Simulation summary

compound & space group & measured & functional & average volume per atom [Å^3/atom] \\
\hline
YMnCoGe$_2$ & I$\bar{4}$m2 & - & r²SCAN & 16.8 \\
NbPd$_4$Cu & C2/m & - & r²SCAN & 14.8 \\
Th$_4$UO$_{10}$ & R$\bar{3}$m & - & r²SCAN+U & 14.5 \\
FeRuSi$_2$ & Pmma & - & r²SCAN & 11.3 \\
CoCr$_2$SeS$_3$ & Imm2 & - & r²SCAN & 18.1 \\
SrUSn$_2$S$_6$ & R3 & - & r²SCAN+rVV10 & 26.6 \\
Y2RhGa & P21/m & - & r²SCAN & 22.5 \\
C$_{18}$H$_{20}$ & P$\bar{1}$ & volume = 9.22 Å³/atom (291 K, diffraction) & r²SCAN+rVV10 & 8.5 \\
CaIrSi & Pnma & - & r²SCAN & 17.8 \\
ScRuAgIn & F$\bar{4}$3m & - & r²SCAN & 17.6 \\
La$_2$PdO$_2$ & I4/mmm & - & r²SCAN & 20.7 \\
Br$_{6}$Tl$_{2}$W & I4/m & - & r²SCAN+U+rVV10 & 30.4 \\
Mg$_6$Rh$_5$Cu & Immm & - & r²SCAN & 14.8 \\
Li$_2$UZr$_2$Se$_6$ & C2/m & - & r²SCAN & 23.6 \\
Na$_3$V$_5$O$_{14}$ & P31m & - & r²SCAN & 14.0 \\
Zr$_3$C$_2$As & P6$_3$/mmc & - & r²SCAN & 15.3 \\